Computed values

compound  symmetry  case  functional  volume [Å³/atom]  observed
ordered Sr₀.₂₅Ca₀.₇₅ZrO₃  R3  -  r2SCAN  13.4  -
In₄S₃Cl₃  P-31m  -  r2SCAN+rVV10  26.8  -
zirconium (Zr)  C222₁  -  r2SCAN  23.4  Zr (Im-3m): volume = 23.72 Å³/atom (diffraction)
MnReO₅  I-4  -  r2SCAN  13.9  -
NaAgCO₃  Ibca  -  r2SCAN  12.5  -
Ta₆PdBiSe  P4mm  -  rev-vdW-DF2  19.4  -
In₃₀SnMoO₃₂  P4mm  -  r2SCAN  18.2  -
Y₅TaWO₁₂  P-1  -  r2SCAN  13.2  -
BePtBr₆  C222₁  -  r2SCAN  34.0  -
Al5CO4N  P3  -  r2SCAN  11.7  -
Ni₃SnGe₂  P6/mmm  -  r2SCAN  14.8  -
Sc₆Pd₁₆Si₇  Fm-3m  -  r2SCAN  15.5  -
Ti₂TaHg₂N₂  P-3m1  -  r2SCAN  14.7  -
ThAu₂InAl  Pnma  NSP calculation  r2SCAN  21.5  -
Nb₄Rh₁₇Te₄  Cm  -  r2SCAN  17.1  -
zinc orthovanadate (Zn₃V₂O₈)  Cmce  -  r2SCAN  11.1  -
TlGa₂(BO₃)₃  Cc  -  r2SCAN+rVV10  9.5  -
Mg₃Co₂Ga₇  C2/c  -  r2SCAN  16.2  -
CsNaLiSb  R-3m  -  r2SCAN+rVV10  34.4  -
YIn₇O₁₂  R-3  -  r2SCAN  13.0  -
NdCo3Si2  P6/mmm  -  r2SCAN  13.9  -
Ca₈In₂O₁₁  C2/m  -  r2SCAN  13.4  -
TlSc₃Ta₁₁C₇S₁₄  R3  -  r2SCAN  20.0  -
CmAs₂₃Te₁₂Se₂₄  Cm  -  r2SCAN+rVV10  26.4  -
Na2Tl4Sr9O12  C2/m  -  r2SCAN+rVV10  18.3  -
Gd₇Cu₁₆TiO₃₂  P1  -  r2SCAN+U  10.9  -
Nd3Y4Pt3  P63mc  -  r2SCAN  28.1  -
lanthanum oxynitrate (LaO(NO₃))  P-62c  -  r2SCAN  12.9  -
HfNiH₃  Pnma  -  r2SCAN  7.6  -
ZnBe4PoTe4  R3m  -  r2SCAN  24.3  -
YCu₃O₆  I4₁/a  -  HSEsol  10.9  -
ScRhTe  P6₃mc  -  r2SCAN  21.8  -